First-principles data

Experimentally, NaNbO3 (Pbcm) has a band gap of 3.4 eV (approximate typical value). With DD-r²SCANH with spin-orbit coupling, we obtain for P-phase sodium niobate (at the r²SCAN equilibrium geometry) a calculated E_g of 4.53 eV. Calculations on K2CuNbS4 (potassium copper niobium sulfide) (Fddd) (r2SCAN+rVV10 optimized structure) with HISS yield a calculated E_g of 3.36 eV. When Gd3Ga5O12 (Ia-3d) is measured, the band gap is 5.7 eV (garnet, 298 K). Calculations on gadolinium gallium garnet (Gd3Ga5O12) (Ia-3d) (at the r²SCAN equilibrium geometry) with HISS yield a calculated E_g of 6.18 eV. With PBE+D3, we obtain for GdAs (Fm-3m) a calculated E_g of 0.00 eV. Calculations on CuHgSe2O6 (P2_1/c) with RPBE (remark: it relaxed far from the starting structure) yield a calculated E_g of 1.04 eV. In experiments on Tl2Te3 (C2/c), the band gap is 0.7 eV (single crystal, conductivity and Hall effect). Calculations on dithallium tritelluride (Tl2Te3) (Cc) (r2SCAN+rVV10 optimized structure) with G0W0 from HSE06 yield a calculated E_g of 0.80 eV. When Ga2Sn2S5 (orthorhombic) is measured, the band gap is 2.02 eV. With G0W0 from r²SCAN, we obtain for Ga2Sn2S5 (Pna21) (on the r2SCAN structure) a calculated E_g of 2.65 eV. With LAK, we obtain for cubic perovskite thallium manganese chloride a calculated E_g of 4.01 eV. Calculations on CaC2 (I4/mmm) with B3LYP yield a calculated E_g of 3.35 eV. When InAs (F-43m) is measured, the band gap is 0.36 eV. Calculations on indium arsenide (InAs) with HSE06+D3 yield a calculated E_g of 0.59 eV. With HISS, we obtain for KBOC (K3B6O10Cl) (R3m) (at the r²SCAN equilibrium geometry) a calculated E_g of 7.68 eV. In the lab, SbTeI (phase not stated) shows an optical gap of 1.28 eV (in the basal plane, light polarised E perpendicular to c). Calculations on antimony telluroiodide (SbTeI) (C2/m) (r2SCAN+rVV10 optimized structure) with HSE06 with spin-orbit coupling yield a calculated E_g of 1.05 eV. Measurements on Cu2CdGeS4 (Pmn21) find a band gap of 2.05 eV (orthorhombic wurtzite-like, quoted from earlier experiment). With r²SCAN with spin-orbit coupling, we obtain for wurtzite-stannite Cu2CdGeS4 (Pmn21) (on the r2SCAN structure) a calculated E_g of 0.80 eV. Calculations on CaFeSi2O6 (C2/c) with r²SCANh yield a calculated E_g of 2.59 eV. Measurements on Na2In2GeS6 (Cc) find a band gap of 3.17 eV (powder, 298 K, UV-vis diffuse reflectance). With rev-vdW-DF2, we obtain for Na2In2GeS6 (Cc) a calculated E_g of 2.11 eV. In experiments on Cs2TeI6 (Fm-3m), the optical gap is 1.59 eV (approximate, UV-visible diffuse reflectance). With PBE0, we obtain for cesium tellurium iodide (Cs2TeI6) (Fm-3m) (r2SCAN+rVV10 optimized structure) a calculated E_g of 2.37 eV. Experimentally, ZnSnAs2 (I-42d) has a band gap of 0.7 eV (polycrystal, thermal gap from Arrhenius slope of high-temperature conductivity). Calculations on chalcopyrite zinc tin arsenide (I-42d) with vdW-DF3-opt2 yield a calculated E_g of 0.00 eV. Measurements on IrSe2 (Pnma) find a band gap of 1.0 eV (powder, 300 K, optical absorption). Calculations on iridium diselenide (IrSe2) (Pnma) (at the r²SCAN equilibrium geometry) with mTASK yield a calculated E_g of 0.40 eV. Calculations on α-potassium ytterbium tungstate with HSE06+D3 yield a calculated E_g of 4.85 eV. Experiment gives In2Li2GeS6 (Cc) a band gap of 3.45 eV (powder). With HSE06 with spin-orbit coupling, we obtain for In2Li2GeS6 (Cc) (at the r²SCAN equilibrium geometry) a calculated E_g of 3.12 eV. In the lab, NiHoSb (F-43m) shows a band gap of 0.15 eV (thermal activation gap). Calculations on half-Heusler NiHoSb with OFR2 (remark: 4f levels left out) yield a calculated E_g of 0.38 eV. Experimentally, TlHgCl3 (Pnma) has a band gap of 2.74 eV (single crystal, 292 K, optical absorption edge). With PBE0, we obtain for TlHgCl3 (Pnma) (on the r2SCAN+rVV10 structure) a calculated E_g of 4.16 eV. In experiments on BaIn2O4 (P21/c), the band gap is 2.8 eV (monoclinic, powder, diffuse reflectance). Calculations on BaIn2O4 (barium indium oxide) (P2_1/c) (at the r²SCAN equilibrium geometry) with G0W0 from r²SCAN, plus r²SCAN's shift by spin-orbit coupling yield a calculated E_g of 3.09 eV. As measured, HfO2 (P21/c) has a band gap of 5.7 eV (monoclinic). Calculations on monoclinic HfO2 (P21/c) with r²SCAN0 yield a calculated E_g of 6.87 eV. As measured, Nb3Se5Cl7 (P21/m) has a band gap of 1.49 eV (monoclinic, 300 K). With evGW0, we obtain for Nb3Se5Cl7 (P2_1/m) (r2SCAN+rVV10 optimized structure) a calculated E_g of 2.44 eV. Calculations on Al2SiO4(OH)2 (Pnma) with LAK yield a calculated E_g of 6.57 eV. Experimentally, Cs2ZnSn3Se8 (P212121) has a band gap of 2.12 eV (orthorhombic). Calculations on Cs2ZnSn3Se8 (cesium zinc tin selenide) (P2_12_12_1) (r2SCAN+rVV10 optimized structure) with G0W0 from r²SCAN yield a calculated E_g of 2.47 eV. With MS2, we obtain for ZnBr2 (I41/acd) a calculated E_g of 3.99 eV. Experimentally, GeS2 (amorphous, glass) has an optical gap of 3.2 eV (approximate). Calculations on beta-GeS2 (P21/c) with vdW-DF-cx yield a calculated E_g of 2.26 eV. Calculations on Li2SO4·H2O (P21) (on the r2SCAN structure) with QSGW yield a calculated E_g of 11.52 eV. Measurements on As (amorphous) find a band gap of 1.18 eV (300 K). With HSE06+D3, we obtain for alpha-arsenic a calculated E_g of 0.00 eV. Calculations on BiBa6B3S12 (P2_1/c) (r2SCAN+rVV10 optimized structure) with CAM-B3LYP yield a calculated E_g of 6.28 eV.